First-principles data

| Crystal | Symmetry | Method | Mean atomic volume [Å³/atom] | experimental value |
|---|---|---|---|---|
| monoclinic CsKNa2Se2 | P21/m, #11 | r2SCAN meta-GGA | 31.4 | - |
| Nb3Au | Pm-3n | MACE-MPA-0 (machine-learned potential) | 17.8 | volume = 17.66 Å³/atom (diffraction) |
| orthorhombic LaSe2 (lanthanum diselenide) | Immm, #71 | N12 | 28.6 | - |
| monoclinic Sn5Ge3P8 | Cm, #8 | r2SCAN+D3(BJ) | 24.7 | - |
| AgSnZnMnSe4 | C2 | GGA-PBEsol | 25.6 | - |
| monoclinic YScAlN3 | Cm, #8 | r2SCAN meta-GGA | 11.8 | - |
| monoclinic Si11Ge | C2, #5 | Tersoff (force field) | 19.2 | - |
| LiYS2 | R-3m | r2SCAN meta-GGA | 20.4 | - |
| LiY3 | P63/mmc | PET-OMat-S (machine-learned potential) | 29.8 | - |
| orthorhombic Al5NP3As | Imm2, #44 | GGA-PBEsol | 18.3 | - |
| orthorhombic HfZrIr2W2 | Imm2, #44 | r2SCAN+D3(BJ) | 17.2 | - |
| orthorhombic V3Ni2 | Fmmm, #69 | PET-OMat-S (machine-learned potential) | 12.2 | - |